Calculated properties

| Formula | Space group | Case | Functional | Remark | Result | experiment |
|---|---|---|---|---|---|---|
| GaSe (gallium selenide) | - | sheet, uniaxial strain of +1.5% parallel to the shortest primitive vector, no Poisson relaxation | PET-OMAD-S (machine-learned potential) | without LO-TO splitting | ω_max(Γ) 295 cm^-1 | - |
| cubic K2TaVO6 | No. 225 | - | DFT (PBEsol) | - | formation energy from the elements -2.45 eV per atom | - |
| monoclinic RuCoNi | No. 11 | (100)-plane biaxial strain: +1.5%, cell clamped out of plane | CHGNet 0.3.0 (machine-learned potential) | - | energy difference ΔE with respect to the unstrained lattice 8.115 meV/atom; mean in-plane stress σ∥ (positive = tensile) 6.771 GPa | - |
| InTe | Pnnm | - | PET-MAD-S 1.6 (machine-learned potential) | doubtful: it relaxed to a cell whose proportions differ from the given one's by over 8%; without LO-TO splitting | ω_max(Γ) 198 cm^-1 | - |
| Mg2SnGeO6 | R3 | +2.25% shear strain between [1-100] and [0001] | DFT-LDA | - | energy difference ΔE with respect to the unstrained lattice 1.363 meV/atom; shear stress σs 1.880 GPa | - |
| monoclinic Li2GaAlO4 | No. 12 | biaxially strained by +2% in the (001) plane | DFT (PBEsol) | - | V/N 8.8 Å³ per atom | - |
| Ti3ReS8 | P-6m2 | on the lattice of Mo3ReS8 | DFT (PBE) | - | magnetic moment per atom 0.00 μB per atom | - |
| TiB | Pnma | +1% biaxial strain in the (001) plane | PET-OMat-S (machine-learned potential) | - | V/N 10.9 Å³ per atom | unstrained TiB (Pnma): volume 10.67 Å³/atom (diffraction) |
| hexagonal ordered W0.5Mo0.5Se2 | No. 187 | biaxially strained by -1.2% in the (0001) plane | GW (G0W0 from PBE) | doubtful | theoretical minimum vertical band gap 1.796 eV | unstrained W0.5Mo0.5Se2 (alloy, P63/mmc): smallest direct gap 1.56 eV (optical absorption at room temperature) |
| hexagonal AlB5P6 | No. 189 | external pressure of 2 GPa | PBE+D3 | - | theoretical energy gap 0.15 eV | - |
| rutile tin dioxide | - | - | DFT (PBEsol) | - | V/N 12.2 Å³ per atom | volume 11.92 Å³/atom (diffraction) |
| monoclinic Ag5CuIn2 | No. 6 | - | PBE+D3(BJ) | - | V/N 17.3 Å³ per atom | - |